At the rev-vdW-DF2 level, Cd2SnS3 (No. 71) shows a DOS near E_F (about ±0.4 eV) of 0.117 states/eV per atom.
At the HSE06 level, Ti2CoAl2 (No. 107) shows a DOS near E_F (about ±0.4 eV) of 0.449 states/eV per atom.
At the WC level, V6Mo3MnCr2 (No. 65) (+2.4% uniaxial deformation along [010]) shows a DOS near E_F (about ±0.4 eV) of 0.790 states/eV per atom.
At the HSE06 level, ScTiAl6 (Fm-3m) shows a DOS near E_F (about ±0.4 eV) of 0.326 states/eV per atom.
At the HLE17 level, Sc2NbSiO7 (Cm) (on the lattice of Sc2NbVO7) (remark: doubtful: a missing or small moment may come from starting with too little spin, or none) shows a DOS near E_F (about ±0.4 eV) of 0.443 states/eV per atom.
At the HISS level, LaGdLu2Co4Si4 (Imm2) (remark: doubtful: the cell isn't fully relaxed) shows a DOS near E_F (about ±0.4 eV) of 0.290 states/eV per atom, a near-E_F spin polarization of -4.43 % and a largest on-site spin moment of 7.079 μ_B.
At the HSE06 level, PdIn2 (No. 225) (remark: doubtful) shows a DOS near E_F (about ±0.4 eV) of 0.287 states/eV per atom.
At the HSE06 level, TaMoSi4C6 (No. 156) shows a DOS near E_F (about ±0.4 eV) of 0.218 states/eV per atom.
At the r²SCAN+rVV10 level, Ca4Co2NiPtN4 (No. 69) shows a DOS near E_F (about ±0.4 eV) of 0.522 states/eV per atom.
At the PBEsol level, Ta5MoN6 (No. 174) (remark: doubtful) shows a DOS near E_F (about ±0.4 eV) of 0.298 states/eV per atom.
According to HSE06, pyrite-type Ir3Te8 (No. 148) has a DOS near E_F (about ±0.4 eV) of 0.284 states/eV per atom.
According to r²SCAN+rVV10, MnIr3Al2 (No. 164) has a DOS near E_F (about ±0.4 eV) of 0.298 states/eV per atom, a near-E_F spin polarization of 61.04 % and a largest on-site spin moment of 3.821 μ_B.
According to HSE06, Au4Ag2ZnCd (No. 139) has a DOS near E_F (about ±0.4 eV) of 0.228 states/eV per atom and a frequency of the highest optical mode at Γ in the computed cell of 153.8 1/cm.
At the PBEsol level, La3Y2LuSe3S3 (No. 8) shows a DOS near E_F (about ±0.4 eV) of 0.461 states/eV per atom, a G_H of 41.99 GPa, a modulus of elasticity (Hill average) of 108.6 GPa, a frequency of the highest optical mode at Γ in the computed cell of 299.1 1/cm, a mixing energy relative to LaYSeS and LaLuSeS in the R3m structure of 1.209 meV per atom and a Hill-averaged Poisson ratio of 0.293.
At the PBEsol+D3(BJ) level, CaCdCu4O6 (No. 25) (under biaxial strain of -3% in the (100) plane) shows a DOS near E_F (about ±0.4 eV) of 0.296 states/eV per atom.
At the r2SCAN level, VRuPt2 (P4/mmm) (remark: doubtful) shows a DOS near E_F (about ±0.4 eV) of 0.784 states/eV per atom, a near-E_F spin polarization of 33.98 % and a largest on-site spin moment of 1.164 μ_B.
At the r2SCAN level, Ta2Nb2Co (No. 139) shows a DOS near E_F (about ±0.4 eV) of 0.853 states/eV per atom and a frequency of the highest optical mode at Γ in the computed cell of 252.9 1/cm.
According to HSE06, eta-manganese(II) nitride (No. 139) (ε_biax = +3% in the (001) plane, all other strains zero) has a DOS near E_F (about ±0.4 eV) of 0.147 states/eV per atom, a frequency of the highest optical mode at Γ in the computed cell of 651.5 1/cm, a largest on-site spin moment of 3.992 μ_B, a strain energy E_s of 18.81 meV per atom and a mean biaxial stress (tension positive) of 7.933 GPa. In the lab, unstrained Mn3N2 (I4/mmm) shows an ordered moment of 3.4 μB (for Mn, 11 K, neutron powder diffraction).
At the HSE06 level, Si3P4 (No. 227) (remark: doubtful) shows a DOS near E_F (about ±0.4 eV) of 0.247 states/eV per atom.
At the HSE06 level, Rb2KPdCl2F4 (No. 87) shows a DOS near E_F (about ±0.4 eV) of 0.275 states/eV per atom.
According to HSE12s, Ta2MoN3 (No. 155) has a DOS near E_F (about ±0.4 eV) of 0.302 states/eV per atom, a G_H of 235.5 GPa, a modulus of elasticity (Hill average) of 587.8 GPa, a frequency of the highest optical mode at Γ in the computed cell of 609.2 1/cm, a mixing energy relative to MoN and TaN in the P-6m2 structure of -10.20 meV per atom and a Hill-averaged Poisson ratio of 0.248.
According to r2SCAN, MgSc3Fe2 (P4/mmm) (remark: doubtful: two programs disagree under PBEsol) has a DOS near E_F (about ±0.4 eV) of 0.882 states/eV per atom.
According to PBEsol, Ag2Cu3 (No. 12) has a DOS near E_F (about ±0.4 eV) of 0.288 states/eV per atom and a frequency of the highest optical mode at Γ in the computed cell of 247.2 1/cm.
At the PBEsol+SOC level, La3MnN (P4/mmm) shows a DOS near E_F (about ±0.4 eV) of 1.067 states/eV per atom, a largest on-site spin moment of 3.222 μ_B and a magnitude of the largest atomic orbital magnetic moment of 0.008 μ_B.
At the PBEsol level, Sc4HfTiCo6 (No. 139) shows a DOS near E_F (about ±0.4 eV) of 0.647 states/eV per atom, a near-E_F spin polarization of 15.66 % and a largest on-site spin moment of 0.566 μ_B.
According to LDA, VTe4 (C2/c) has a DOS near E_F (about ±0.4 eV) of 0.551 states/eV per atom and a largest on-site spin moment of 0.001 μ_B.
According to r2SCAN, GdRh2In (No. 139) has a DOS near E_F (about ±0.4 eV) of 0.433 states/eV per atom, a near-E_F spin polarization of 2.74 % and a largest on-site spin moment of 7.087 μ_B.
According to r2SCAN, La2Zn2Al4SiGe (No. 38) has a DOS near E_F (about ±0.4 eV) of 0.431 states/eV per atom, a frequency of the highest optical mode at Γ in the computed cell of 321.0 1/cm and a mixing energy relative to LaZnAl2Si and LaZnAl2Ge in the I4mm structure of -0.367 meV per atom.
At the r2SCAN level, MoSnS3Se (C2/m) (on the lattice of ZrSnS3Se) shows a DOS near E_F (about ±0.4 eV) of 0.545 states/eV per atom.
According to PBEsol, Pt3Ga (No. 166) has a DOS near E_F (about ±0.4 eV) of 0.575 states/eV per atom and a frequency of the highest optical mode at Γ in the computed cell of 207.8 1/cm.
At the HSE06 level, Zr2TaRu6Al3 (No. 65) (lattice parameters set to Zr2TaRu6In3 values) shows a DOS near E_F (about ±0.4 eV) of 0.304 states/eV per atom.
According to optB88-vdW, Ti4Ta4SiGe3 (Amm2) (-1.2% biaxial strain in the (100) plane) has a DOS near E_F (about ±0.4 eV) of 0.611 states/eV per atom.